Calculated properties

Sb2O3 in Fd-3m
functional: r2SCAN
volume: 18.0 Å³/atom
experiment: volume = 17.34 Å³/atom (diffraction)

MgPo in P63mc
functional: r2SCAN
shear modulus: 11 GPa
Young's modulus: 30 GPa

Mo3GaC2 in P-6m2, hexagonal
functional: r2SCAN
volume: 12.1 Å³/atom

LiFe5O4F8 in Cmmm, orthorhombic
functional: UppASD on a fit to orders in HSE06
Néel temperature that the spin dynamics takes: 576 K
frequency of the highest magnons at 300 K: 18.0 THz
width of the highest magnons' line at 300 K: 1.5 THz

Ni5As4 in P2_1/m, monoclinic
functional: r²SCAN+rVV10
volume: 13.3 Å³/atom

ordered Zr0.5Ti0.5CrGe (11-22) surface in P-62m, hexagonal
functional: r2SCAN
surface energy: 1.77 J/m2

FeCoP in P-62m
functional: r2SCAN
self-consistent anisotropy field in r2SCAN: -0.4 T
self-consistent magnetic hardness κ in r2SCAN: 0.00
self-consistent bound on the energy product in r2SCAN: 0 kJ/m³
magnetisation μ0M in r2SCAN: 0.80 T

CoB in P-6m2
functional: r2SCAN
density: 7.04 g/cm³
cohesive energy: 5.46 eV/atom
states at Fermi level: 0.195 per eV per atom
experiment: CoB (Pnma): density = 7.25 g/cm³ (single crystal, 291 K, specific gravity)

Ca2TiTcO6 in P2_1/c, monoclinic
functional: r2SCAN
shear modulus: 102 GPa
Young's modulus: 259 GPa

Sc2TiS4 in Fd-3m, cubic
functional: r2SCAN
energy of formation: -1.90 eV/atom

CuSc2TaN4 in P-3m1, trigonal
functional: r2SCAN
energy of formation: -1.22 eV/atom

Bi2O3 in P2_1/c, monoclinic
functional: r2SCAN
energy of formation: -1.25 eV/atom
experiment: formation enthalpy = -570.7 kJ/mol (298 K, Kubaschewski thermochemical tables)

CaZn2O3 in Imm2, orthorhombic
functional: r2SCAN
density: 4.81 g/cm³
energy above competing phases: 26 meV/atom
cohesive energy: 4.40 eV/atom

LaBiZnO4 in P2_12_12_1, orthorhombic
functional: r²SCAN+rVV10
volume: 15.2 Å³/atom

TiSO4 in Fmm2, orthorhombic
functional: r²SCAN+U+rVV10
net moment: 0.00 μB/atom

K5CdP2I in P6_3/mmc, hexagonal
functional: r2SCAN
density: 2.53 g/cm³
cohesive energy: 2.21 eV/atom